DFT results

| compound | space group | system | functional | remark | result | experimental value |
|---|---|---|---|---|---|---|
| Cu₂TaTi | Pmmm | on the lattice of TiTaAl2 | DFT (PBEsol) | - | ⟨dNN⟩ 2.784 angstrom; mean bond length between the Cu site and its 12 nearest neighbours 2.831 angstrom | - |
| rock-salt NaBr | Fm-3m | +2% uniaxial strain along [001] | r2SCAN meta-GGA | - | energy relative to the unstrained structure 1.312 meV per atom; tension-positive uniaxial stress 0.883 GPa | - |
| InBNP | P3m1 | - | DFT-LDA | - | bulk modulus K 146 GPa | - |
| sphalerite-type cadmium(II) telluride | - | -2% uniaxial strain along [111] | revTPSS | - | me* 0.08 m_e | unstrained CdTe (cubic, F-43m): electron mass = 0.096 m_e |
| BAlP₂ | P4̄m2 | - | DFT (PBE) | - | theoretical minimum direct band gap 0.526 eV | - |
| SnSiO₄ | I4₁md | - | DFT (PBE) | - | average volume per atom 10.4 Å³/atom | - |
| calcium magnesium nitride | P3̄m1 | - | MS2 | - | me* 0.22 m_e | - |
| platinous sulfide | P4₂/mmc | -3% biaxial strain in the (001) plane | PET-OMat-S (machine-learned potential) | - | energy relative to the unstrained structure 14.52 meV per atom; average in-plane stress (tensile positive) -4.292 GPa | - |
| Ca2ZnN2 | I4/mmm | - | DFT (PBE) | - | average volume per atom 16.3 Å³/atom | volume = 16.26 Å³/atom (diffraction) |
| Al2SbP | P3m1 | - | PET-OMAD-S (machine-learned potential) | - | bulk modulus K 63 GPa | - |
| ZnCd₂S₂Se | I4̄m2 | - | WC | - | theoretical band gap 0.87 eV | - |
| rock-salt columbium carbide | - | at 2.5 GPa | MEAM (force field) | without LO-TO splitting | highest optical phonon frequency at Γ 532 cm^-1 | NbC (Fm-3m) at ambient pressure: zone-centre TO phonon = 17 THz (zone-centre optical mode, TO and LO not distinguished) |